DFT results

formula, symmetry, case, method, remark, result, expt.
GaBP2, "P3m1, #156", +2.4% biaxial strain in the (0001) plane, HSE06@PBE, -, calculated smallest direct gap 1.572 eV, -
Os, P63/mmc, at 6 GPa, r2SCAN, -, "density of states within about 0.2 eV of the Fermi level 0.544 states/eV per atom; mean Fermi velocity 8.343 10⁵ m/s; Drude plasma energy (mean over directions) 8.736 eV; Drude plasma energy (in the basal plane) 8.206 eV; Drude plasma energy (along c) 9.709 eV; resistivity times mean free path, ρλ (mean over directions) 5.524 10⁻¹⁶ Ω m²", -
SrCd2Si2, P-3m1, -, r2SCAN, -, energy of formation -0.04 eV/atom, -
LaIn3, Pm-3m, -, PBEsol, -, volume 26.0 Å³/atom, -
Ga2Hg, "Fm-3m, #225", -, revPBE, doubtful, mean Fermi velocity 11.65 10⁵ m/s, -
Cu3Pt, "Pmmm, #47", -, PBEsol, -, density 12.95 g/cm³; mean distance to the nearest neighbour 2.533 Å; lattice constant a 2.685 Å; lattice constant b 3.521 Å; lattice constant c 5.231 Å; mean distance from the Pt site to its 12 nearest neighbours 2.618 Å, -
SnGaCaH, "P3m1, #156", -, PET-OMAD-S (machine-learned potential), -, shear modulus (Hill average) 25.58 GPa; Young's modulus (Hill average) 64.62 GPa; elastic constant C11 99.42 GPa; elastic constant C12 36.12 GPa; elastic constant C13 28.42 GPa; elastic constant C33 50.31 GPa, -
RuB2-type osmium diboride, -, +1.2% biaxial strain in the (010) plane, PBEsol, -, longest distance from Os to its first shell of neighbours 2.310 Å; strain normal to the (010) plane -0.790 %, -
Mo, Im-3m, -, PBEsol, -, "density of states within about 0.2 eV of the Fermi level 0.613 states/eV per atom; mean Fermi velocity 8.071 10⁵ m/s; Drude plasma energy (mean over directions) 8.847 eV; resistivity times mean free path, ρλ (mean over directions) 5.854 10⁻¹⁶ Ω m²", "plasma energy = 7.2 eV (295 K, Drude fit); Mo (Im-3m): product of resistivity and mean free path = 6.2 10⁻¹⁶ Ω m² (film, 295 K, by Fuchs' model, Fuchs-Sondheimer fit of resistivity against thickness)"
B2NP, "P-4m2, #115", -0.5% biaxial strain in the (001) plane, r2SCAN, -, lattice constant a 2.889 Å; lattice constant c 8.183 Å; density 3.237 g/cm³; mean distance to the nearest neighbour 1.746 Å; shortest distance from B to its first shell of neighbours 1.671 Å; longest distance from B to its first shell of neighbours 1.884 Å, -
rocksalt potassium fluoride, -, at 3 GPa, GW (G0W0@PBE), -, calculated smallest direct gap 10.25 eV, KF (Fm-3m) at ambient pressure: band gap = 10.5 eV
ScOs2, P63/mmc, -, PET-OMAD-S (machine-learned potential), -, volume 16.3 Å³/atom, -
zincblende beryllium selenide, "F-43m, #216", at 12 GPa, PET-OMat-S (machine-learned potential), -, volume 15.3 Å³/atom, -
L10 AgPd, -, -, PBEsol, -, density of states within about 0.2 eV of the Fermi level 0.436 states/eV per atom; mean Fermi velocity 7.113 10⁵ m/s; shear modulus (Hill average) 50.65 GPa; Young's modulus (Hill average) 137.3 GPa; elastic constant C11 240.2 GPa; elastic constant C12 95.56 GPa, -
NiRuNbSi2, "I-4m2, #119", -, PET-OMAD-S (machine-learned potential), -, volume 13.7 Å³/atom, -
AuPt, "P4/mmm, #123", -, PBE, doubtful, density of states within about 0.4 eV of the Fermi level 0.845 states/eV per atom, -
CuPt, P4/mmm, -, rSCAN, doubtful, density of states within about 0.4 eV of the Fermi level 0.760 states/eV per atom, -
lithium fluoride, "Fm-3m, #225", +1.5% uniaxial strain along [001], WC, doubtful, hole mass (harmonic mean over directions) 2.260 m_e, -
L21 AlCu2Ti, -, at 8 GPa, PET-OMAD-S (machine-learned potential), -, volume 12.5 Å³/atom, AlCu2Ti (Fm-3m) at ambient pressure: volume = 13.66 Å³/atom (diffraction)
TiHfN, "Pmn21, #31", -, r2SCAN, -, "density of states within about 0.2 eV of the Fermi level 0.424 states/eV per atom; shear modulus (Hill average) 116.7 GPa; Young's modulus (Hill average) 293.5 GPa; Drude plasma energy (mean over directions) 3.723 eV; resistivity times mean free path, ρλ (mean over directions) 14.71 10⁻¹⁶ Ω m²; Poisson's ratio (Hill average) 0.257", -
L12 scandium trialuminide, -, at 2.5 GPa, r2SCAN, -, volume 16.6 Å³/atom, -
Ba2Si, Pnma, on the lattice of Sr2Si, PBEsol, -, mean distance to the nearest neighbour 3.130 Å; mean distance from the Ba site to its first shell of neighbours 3.251 Å, -
indium monotelluride-II, -, -, PBEsol+D3, -, density of states within about 0.2 eV of the Fermi level 0.432 states/eV per atom; mean Fermi velocity 10.69 10⁵ m/s, -
Ir2Sr, "Fd-3m, #227", -, PBEsol, -, "density of states within about 0.2 eV of the Fermi level 1.018 states/eV per atom; Drude plasma energy (mean over directions) 3.371 eV; resistivity times mean free path, ρλ (mean over directions) 13.30 10⁻¹⁶ Ω m²", -
cooperite (platinum(II) sulfide), -, at 2.5 GPa, PBEsol, doubtful, thermal expansion coefficient across the c axis at 300 K 1.468 10⁻⁶/K, -
W3Ag, Pm-3m, -, PBEsol, -, phonon-limited resistivity at 300 K 12.3 μΩ cm, -
RuLaSi, "P4/nmm, #129", -, PBEsol, -, volume 20.8 Å³/atom, volume = 20.92 Å³/atom (diffraction)
TiSiC2, "P-4m2, #115", -1% biaxial strain in the (110) plane, PBEsol on HSE06 bands + SOC, doubtful, "hole mobility at 300 K (mean over directions) 157.2 cm²/(V s); hole mobility at 300 K (in the strained plane, on average) 176.3 cm²/(V s); hole mobility at 300 K (normal to the strained plane) 118.8 cm²/(V s)", -
W2Nb, "P-3m1, #164", -, r2SCAN, without LO-TO splitting, top optical phonon 240 cm-1, -
InAg2Ti, "Fm-3m, #225", -, WC, -, calculated band gap 0.00 eV, -
cubic perovskite CsHgF3, Pm-3m, -, mBJ, doubtful, hole mass (harmonic mean over directions) 0.920 m_e, -
Ga2AlP3, I-4m2, -, PET-OMat-S (machine-learned potential), -, mean lattice thermal conductivity at 300 K 41.29 W/(m K); lattice thermal conductivity across the c axis at 300 K 45.60 W/(m K); mean lattice thermal conductivity at 300 K with a single isotope of each element 42.44 W/(m K), -